| Compound | Symmetry | Case | Theory | Remark | Result | experiment |
|---|---|---|---|---|---|---|
| TiTaMo<sub>2</sub>O<sub>6</sub> | R3, No. 146 | - | r²SCAN | - | density of electronic states g(E) within roughly 0.2 eV on either side of the Fermi level 0.718 states/eV per atom | - |
| gamma′-Ni<sub>3</sub>Al | Pm-3m, No. 221 | +2% strain applied along the [001] axis | revTPSS | - | density of electronic states g(E) within roughly 0.2 eV on either side of the Fermi level 0.726 states/eV per atom; Fermi velocity averaged over the Fermi surface 2.685 10⁵ m/s; spin polarization near the Fermi level -55.41 %; largest local magnetic moment (spin contribution) 0.294 μ_B | unstrained Ni3Al (cubic Cu3Au type (L1_2), Pm-3m): ordered moment = 0.075 μB (for Ni, magnetisation) |
| Ni<sub>2</sub>SnSb | P-6m2, No. 187 | - | HSE | - | density of electronic states g(E) within roughly 0.2 eV on either side of the Fermi level 0.362 states/eV per atom; Fermi velocity averaged over the Fermi surface 8.878 10⁵ m/s | - |
| Hf<sub>4</sub>ZnGeC<sub>2</sub> | P-6m2, No. 187 | - | r²SCAN | doubtful: the average over energy may be far from the value at the Fermi level itself, and can even change the other way | density of electronic states g(E) within roughly 0.2 eV on either side of the Fermi level 0.375 states/eV per atom | - |